{"compound": "tetragonal CsAuCl3 perovskite", "space_group": "I4/mmm", "method": "BLYP", "volume per atom [A^3/atom]": 36, "experiment": "volume = 30.49 Å³/atom (diffraction)"}
{"compound": "double perovskite Ba2MgWO6", "space_group": "Fm-3m", "method": "r²SCAN+D4", "volume per atom [A^3/atom]": 13, "experiment": "volume = 13.35 Å³/atom (diffraction)"}
{"compound": "CoB (cobalt monoboride)", "space_group": "Pnma", "method": "revPBE", "volume per atom [A^3/atom]": 8, "experiment": "volume = 7.86 Å³/atom (diffraction)"}
{"compound": "1:2 ordered perovskite barium magnesium tantalum oxide", "method": "vdW-DF2", "volume per atom [A^3/atom]": 15, "experiment": "volume = 13.65 Å³/atom (diffraction)"}
{"compound": "B2 HfCo", "method": "r²SCAN+rVV10", "volume per atom [A^3/atom]": 16, "experiment": "volume = 15.84 Å³/atom (diffraction)"}
{"compound": "Ti2InC", "space_group": "P63/mmc", "method": "B3LYP", "volume per atom [A^3/atom]": 15}
{"compound": "AlVTe₂O₈", "space_group": "P2₁/c", "method": "r²SCAN+rVV10", "volume per atom [A^3/atom]": 13, "experiment": "volume = 13.05 Å³/atom (298 K, diffraction)"}
{"compound": "orthorhombic silicon(IV) sulfide", "method": "SCAN", "volume per atom [A^3/atom]": 26, "experiment": "volume = 24.96 Å³/atom (diffraction)"}
{"compound": "hexagonal La2O2S", "space_group": "P-3m1", "method": "DFT-HSE06", "volume per atom [A^3/atom]": 20, "experiment": "volume = 19.70 Å³/atom (diffraction)"}
{"compound": "LiSrBO₃", "space_group": "P2₁/c", "method": "DFT-HSE06", "volume per atom [A^3/atom]": 12, "experiment": "volume = 11.64 Å³/atom (diffraction)"}
{"compound": "green phase Y-211", "method": "revPBE", "volume per atom [A^3/atom]": 14, "experiment": "volume = 13.65 Å³/atom (diffraction)"}
{"compound": "PbCrO₄ (lead(II) chromate)", "space_group": "P2₁/c", "method": "PBE+D3", "remark": "D3 may have made this false", "volume per atom [A^3/atom]": 15, "experiment": "volume = 14.67 Å³/atom (diffraction)"}